Simulation summary

Ga2S2Te (space group I41md), +1.5% uniaxial strain along [100] by PET-OMAD-S (machine-learned potential) → strain energy 1.121 meV/atom, longitudinal stress in uniaxial tension (+) or compression (−) 0.943 GPa
Hf₃Ru (space group #71) by SevenNet-l3i5 (machine-learned potential) → E_f -0.33 eV atom⁻¹
Rb2P5N (space group Fmmm) by PBEsol → average volume per atom 30.3 Å³/atom
In4AuSb5 (space group Imm2) by PET-OMAD-S (machine-learned potential) → bulk modulus K 44 GPa
ordered Mg₀.₆Zn₀.₄O (space group #12), -1.5% biaxial strain in the (010) plane by MACE-MPA-0 (machine-learned potential) → strain energy 4.625 meV/atom, average in-plane stress (tensile positive) -5.083 GPa
MgPt4PdSb (space group P4/mmm) by r2SCAN → basal-plane resistivity due to electron-phonon scattering at 300 K 10.32 μΩ·cm, phonon-limited resistivity along the c axis at 300 K 9.888 μΩ·cm, electron-phonon coupling strength λ 0.200, electron MFP at 300 K 17.10 nm
half-Heusler LiAlSn (space group #216) by AM05 (remark: without LO-TO splitting) → ω_max(Γ) 306 cm⁻¹
WTiSi₂C₄ (space group #156) by MACE-MPA-0 (machine-learned potential) → average volume per atom 11.7 Å³/atom
Ni₃Pd (space group #69) by vdW-DF-cx → calculated E_gap 0.00 eV
VB2 (space group R-3m) by LDA → E_f -0.34 eV atom⁻¹ [experiment: VB2 (hexagonal, P6/mmm): formation enthalpy = -203.8 kJ/mol, or -0.7041 eV/atom (298 K)]
TiWIr₆ (space group #123) by r2SCAN+rVV10 → E_f -0.60 eV atom⁻¹
ordered GeS₀.₅Se₁.₅ (space group #8) by GLLB-SC → conduction-band effective mass 0.55 m_e
RbCdYBr₆ (space group #149) by PBEsol → total (electronic + ionic) dielectric constant 7.4
InGaS2Se (space group Cmc21), -0.75% uniaxial strain along [010] by LDA → calculated E_gap 1.22 eV
LaCo₂B₂ (space group #139), -2% biaxial strain in the (001) plane by r2SCAN (remark: without LO-TO splitting) → ω_max(Γ) 630 cm⁻¹
MgZn₅Te₆ (space group #156) by r2SCAN → average volume per atom 29.4 Å³/atom
SrAl2Te2Se2 (space group Pnc2) by PBE0 → calculated direct gap Eg,dir 3.773 eV
In₂Se₅ (space group #87) by PBEsol → bulk modulus K 24 GPa
pyrochlore Sc2Si2O7 (space group Fd-3m) by r2SCAN+D3(BJ)-ATM → lowest Γ-point phonon frequency excluding acoustic modes (imaginary reported as negative) 17.44 cm⁻¹, average electronic part of the relative permittivity 4.107, long-wavelength index of refraction (isotropic average) 2.027, optical birefringence (extraordinary minus ordinary) 0.000 [experiment: Sc2Si2O7 (thortveitite, C2/m): refractive index = 1.756 (single crystal, at 589 nm, least principal value)]
AlSBr (space group #31) by r2SCAN+D3(BJ) → E_f -1.40 eV atom⁻¹
BiNbO₄ (space group #36) by PBEsol → lowest Γ-point phonon frequency excluding acoustic modes (imaginary reported as negative) -86.78 cm⁻¹, average electronic part of the relative permittivity 6.606, long-wavelength index of refraction (isotropic average) 2.570
ZnSiN2 (space group R-3m) by PBEsol → cell length a 2.821 Å, length of lattice vector c 14.90 Å, ρ_calc 5.893 g/cc, mean nearest-neighbour (NN) spacing 1.986 Å, shortest N–neighbor distance in the first coordination shell 1.916 Å, longest N–neighbour distance in the first coordination sphere 1.916 Å
ordered Mg₀.₄Cd₀.₆S₀.₈Te₀.₂ (space group #160) by HLE17 → calculated direct gap Eg,dir 1.188 eV
ordered In₀.₈Ga₀.₂P₀.₂As₀.₈ (space group #160), +1.5% biaxial strain in the (0001) plane by PET-OMat-S (machine-learned potential) → lowest Γ-point phonon frequency excluding acoustic modes (imaginary reported as negative) 33.57 cm⁻¹
GeS₂ (space group #122), +1.5% biaxial strain in the (001) plane by LDA (remark: doubtful: it relaxed to a cell whose proportions differ from the given one's by over 8%; without LO-TO splitting) → ω_max(Γ) 404 cm⁻¹
Sc₄CSeS₂ (space group #10) by PBEsol → elastic-constant Debye temperature TD 552.5 K
TaFePtPd (space group I-4m2), +1% biaxial strain in the (001) plane by EAM (force field) (remark: doubtful: it relaxed to a cell whose proportions differ from the given one's by over 8%; without LO-TO splitting) → ω_max(Γ) 212 cm⁻¹
trigonal Se, +1.5% uniaxial strain along [1-100] by HSE06+D3 → calculated direct gap Eg,dir 2.419 eV [experiment: unstrained Se (P3221): smallest direct gap = 1.95 eV (at an unstated temperature)]
WMoRh6 (space group P-6m2) by r2SCAN → bulk resistivity at room temperature 21.1 μΩ·cm
TiMo₃Ru₄ (space group #187) by HSE06 (remark: without LO-TO splitting) → ω_max(Γ) 248 cm⁻¹
IrGa2 (space group P-62m) by PET-MAD-S 1.6 (machine-learned potential) → average volume per atom 14.7 Å³/atom [experiment: IrGa2 (Cmcm): volume = 15.32 Å³/atom (diffraction)]
ordered Cd₀.₇₅Hg₀.₂₅S₀.₂₅Se₀.₇₅ (space group #6) by Stillinger-Weber (force field) → G_VRH 29.61 GPa, isotropic Young's modulus in the Voigt–Reuss–Hill (VRH) scheme 75.47 GPa, highest Γ-point phonon frequency of the simulation cell 343.6 cm⁻¹, mixing energy relative to Cd₄SSe₃ and Hg₄SSe₃ in the Pm structure -2.456 meV/atom, VRH Poisson's ratio 0.274, longitudinal sound speed in the polycrystalline material 3.921 km/s